DFT results

* nickel zinc germanide Ni4Zn3Ge (I4/mmm), (100)-oriented surface, slab thickness = 5.7 Å: hybrid DFT (HSE06) calculated bandgap energy 0.00 eV
* niobium tungsten oxide NbWO4 (I41md), neutral tungsten vacancy (VW), periodic cell with 36 atoms: DFT (r2SCAN) DOS near E_F (about ±0.4 eV) 0.271 states/eV per atom
* AuCu2GaTe4 (Amm2): hybrid DFT (HSE06) average volume per atom 27.4 Å³ per atom
* Ge3Si3C4 (Imm2), gallium replacing germanium (GaGe) (site 1 of 3), substituted fraction x = 1/15: DFT (r2SCAN) lattice constant a 3.248 angstrom, b 3.299 angstrom, cell length c 23.97 angstrom, average distance from the dopant site to its 4 nearest neighbors 2.034 angstrom, per-atom volume change ΔV/V_0 -0.088 %
* BaMg2Ag4 intermetallic (I4/mmm), neutral barium vacancy (VBa), periodic cell with 28 atoms: AM05 DOS near E_F (about ±0.4 eV) 0.368 states/eV per atom
* Sc3Ru2Al intermetallic (P4/mmm), (101)-oriented surface, slab thickness = 6.1 Å: DFT (r2SCAN) (remark: doubtful) DOS near E_F (about ±0.2 eV) 0.761 states/eV per atom
* Bi2InS4I (C2/m), Cl substituting for S (next to 1 Bi and 2 In), 1 in 24: DFT (r2SCAN) lattice constant a 12.76 angstrom, b 3.979 angstrom, cell length c 9.866 angstrom, average distance from the dopant site to its 3 nearest neighbors 2.929 angstrom, per-atom volume change ΔV/V_0 0.834 %
* FePt4Pd4 intermetallic (I4/mmm), (100)-oriented surface, slab thickness = 8.2 Å: EAM (force field) surface energy σ 2.34 J m⁻²
* willemite-type Zn2GeO4, antimony replacing germanium (SbGe), substituted fraction x = 1/6: SevenNet-l3i5 (machine-learned potential) energy of substitution 2.09 eV
* AuCu4 intermetallic (I4/m), (110)-oriented surface, slab thickness = 4.1 Å: hybrid DFT (HSE06) DOS near E_F (about ±0.2 eV) 0.210 states/eV per atom
* uranium vanadium oxide UV2O6 (P-31m), neutral oxygen vacancy (Vac_O), periodic cell with 27 atoms: hybrid DFT (HSE06) (remark: doubtful) DOS near E_F (about ±0.4 eV) 0.031 states/eV per atom, spin polarization near the Fermi level 100 %
* palladium chromium oxide PdCrO4 (Cmmm), (010)-oriented surface, slab thickness = 9.5 Å: AM05 DOS near E_F (about ±0.2 eV) 0.538 states/eV per atom, spin polarization near the Fermi level 48.04 %, maximum local spin moment 1.229 μ_B
* platinum germanide Pt5Ge (C2/m), neutral platinum vacancy (VPt) (next to 1 Ge and 11 Pt), periodic cell with 36 atoms: DFT (r2SCAN) average displacement of first-nearest-neighbor atoms away from the defect site -0.061 angstrom, maximum host-atom displacement 0.107 angstrom
* GaAlSb2 (C222), neutral Ga-on-Al antisite (site 1 of 2), 24-atom cell: r²SCAN+D3(BJ) calculated width of the largest electronic gap close to E_F 0.800 eV, calculated gap between the highest occupied and lowest unoccupied levels 0.800 eV
* Ca2LaGa6 intermetallic (P6/mmm), (10-10)-oriented surface, slab thickness = 12.7 Å: WC (remark: doubtful: it includes the strain energy of another functional's geometry) surface energy σ 1.22 J m⁻²
* strontium calcium oxide SrCa2O3 (P-3m1), (10-10)-oriented surface, slab thickness = 12.0 Å: DFT (LDA) ionisation energy 3.22 eV
* SrSeO4 (I41/a), (001)-oriented surface, slab thickness = 9.1 Å: DFT (r2SCAN) ionisation energy 7.53 eV
* ytterbium nickel phosphide Yb2Ni12P7 (P-6): DFT (r2SCAN) lattice constant a 8.985 angstrom, cell length c 3.629 angstrom; vs experiment: a = 9.051, c = 3.658 Å (diffraction)
* V5Pd7 intermetallic (C2/m): hybrid DFT (HSE06) (remark: doubtful: it includes the strain energy of another functional's geometry) E_f -0.26 eV/atom
* Hf4C2SiGe (P-6m2), (11-20) surface, 4.9 Å film: DFT (r2SCAN) surface energy σ 2.33 J m⁻²
* cubic Laves phase NbCo2: rSCAN DOS near E_F (about ±0.4 eV) 1.457 states/eV per atom
* PbSn3TeSe3 (Amm2): DFT-PBEsol (remark: doubtful: differences from other cells or methods may come from unequal k-meshes, smearings or other settings) G_H 25.42 GPa, VRH-averaged elastic modulus E 63.93 GPa, highest phonon frequency at q = 0 for the cell used in the calculation 137.9 cm⁻¹
* Ta2Mo intermetallic (I4/mmm), neutral molybdenum vacancy (VMo), periodic cell with 27 atoms: hybrid DFT (HSE06) DOS near E_F (about ±0.4 eV) 0.745 states/eV per atom
* Co3Ni8 (C2/m), (100) surface, 7.5 Å film: DFT-PBEsol workfunction 4.79 eV